compound; symmetry; case; method; result; experiment
CsLiSO₄; F4̄3m, #216; -; WC; calculated minimum direct energy gap 5.529 eV; -
MgZn₄SeTe₄; R3m, #160; -; HSE06 hybrid DFT; calculated minimum direct energy gap 1.719 eV; -
CuInGeS₄; I4̄, #82; biaxially strained by +1% in the (100) plane; DFT-LDA; calculated minimum direct energy gap 1.071 eV; -
MgZnO₂; Pmn2₁, #31; -; DFT-LDA; calculated minimum direct energy gap 1.761 eV; MgZnO2 (alloy, P63mc): band gap = 4.5 eV (film)
Al4NP2Sb; P-4m2; -1.6% biaxial strain in the (110) plane; HSE06 hybrid DFT; "calculated minimum direct energy gap 0.859 eV; E_strained − E_unstrained 4.961 meV atom⁻¹; average in-plane stress (tensile positive) -2.667 GPa"; -
Al₄N₃P; P4̄3m, #215; at 8 GPa; HSE06 hybrid DFT; calculated minimum direct energy gap 0.665 eV; -
NaAgPtF₆; P312, #149; -; HSE06 hybrid DFT; calculated minimum direct energy gap 3.728 eV; -
Sn2SSe3; P-1; -; HSEsol; calculated minimum direct energy gap 1.112 eV; -
wurtzite-stannite ZnAg₂SiS₄; -; -; B3LYP; calculated minimum direct energy gap 2.872 eV; ZnAg2SiS4 (Pc): optical gap = 3.28 eV
KNaBa₂Br₆; R3, #146; +1.5% (0001) biaxial strain, out-of-plane dimension fixed; HSE06 hybrid DFT; calculated minimum direct energy gap 5.612 eV; -
CuLuSe₂; P3m1, #156; -; HSE06 hybrid DFT; calculated minimum direct energy gap 1.614 eV; -
LiTiPtTl; F4̄3m, #216; -; HSE06 hybrid DFT; calculated minimum direct energy gap 1.844 eV; -